Calculated properties

r2SCAN+rVV10+SOC predicts that Sr2In6Si in #164 has an atomic volume of 26.6 Å³ per atom. r²SCAN gives Ca3La6BC2Ge3 in #12 an atomic volume of 26.6 Å³ per atom. PET-OMat-S (machine-learned potential) gives bismuth niobate in #36 (+2% [010] uniaxial strain) an atomic volume of 14.9 Å³ per atom. As measured, unstrained BiNbO4 (P-1) has a volume of 13.55 Å³/atom (diffraction). MACE-MPA-0 (machine-learned potential) predicts that MnHg3Se4 in #215 (+0.5% isotropic strain within the (111) plane) has an atomic volume of 29.8 Å³ per atom. PBEsol predicts that InGaB5Sb7 in #160 has an atomic volume of 21.4 Å³ per atom. r2SCAN+D3(BJ) gives HfSTe in Aem2 an atomic volume of 27.0 Å³ per atom. PBEsol predicts that niobium monoxide in #221 (-1.5% [111] uniaxial strain) has an atomic volume of 12.2 Å³ per atom. Experiment gives unstrained NbO (Pm-3m) a volume of 12.44 Å³/atom (diffraction). r²SCAN predicts that rock-salt zirconium nitride has an atomic volume of 12.1 Å³ per atom. Experimentally, it has a volume of 11.99 Å³/atom (diffraction). Stillinger-Weber (force field) gives Cd2SeTe in P-4m2 an atomic volume of 30.7 Å³ per atom. r²SCAN gives InAl3N2As2 in #35 (remark: doubtful: it relaxed to a cell whose proportions differ from the given one's by over 8%) an atomic volume of 16.9 Å³ per atom. r²SCAN predicts that MnFe3Co2Pt4 in #25 has an atomic volume of 13.6 Å³ per atom. HSE06 gives SnSe in I4/m (-1.6% biaxial strain in the (001) plane) an atomic volume of 33.6 Å³ per atom. As measured, unstrained SnSe (Fm-3m) has a volume of 27.27 Å³/atom (diffraction). r²SCAN predicts that rubidium germanium chloride in #148 (remark: doubtful: two programs disagree under PBEsol) has an atomic volume of 37.0 Å³ per atom. In experiments on RbGeCl3 (P21/m), the volume is 30.86 Å³/atom (diffraction). PET-OMAD-S (machine-learned potential) predicts that Ba2FeCu3Ga10 in #8 (at 7.5 GPa) has an atomic volume of 16.6 Å³ per atom. SevenNet-l3i5 (machine-learned potential) gives SmPd3B in #221 an atomic volume of 16.6 Å³ per atom. When it is measured, the volume is 14.36 Å³/atom (diffraction). r²SCAN gives B7N3P3As in #44 (at 12 GPa) an atomic volume of 8.8 Å³ per atom. SevenNet-l3i5 (machine-learned potential) gives NaSbO3 in Cmcm (+2% uniaxial strain along [010]) an atomic volume of 12.1 Å³ per atom. Measurements on unstrained NaSbO3 (R-3) find a volume of 12.92 Å³/atom (diffraction). r²SCAN predicts that cesium dichlorobromide in #194 (+3% isotropic strain within the (0001) plane) has an atomic volume of 52.0 Å³ per atom. MACE-MPA-0 (machine-learned potential) gives Ni3Sn in #194 an atomic volume of 12.9 Å³ per atom. Experiment gives Ni3Sn (P63/mmc) a volume of 12.89 Å³/atom (diffraction). r²SCAN predicts that Ca4PbBi2O2 in #25 has an atomic volume of 25.1 Å³ per atom. MACE-MPA-0+D3(BJ) (machine-learned potential) gives lanthanum yttrium oxide in #187 an atomic volume of 20.7 Å³ per atom. PBEsol gives Ge3SeTe2 in #59 an atomic volume of 24.4 Å³ per atom. r²SCAN gives La3Cu in #62 an atomic volume of 31.5 Å³ per atom. PBEsol gives VCrPt6 in #123 an atomic volume of 14.4 Å³ per atom.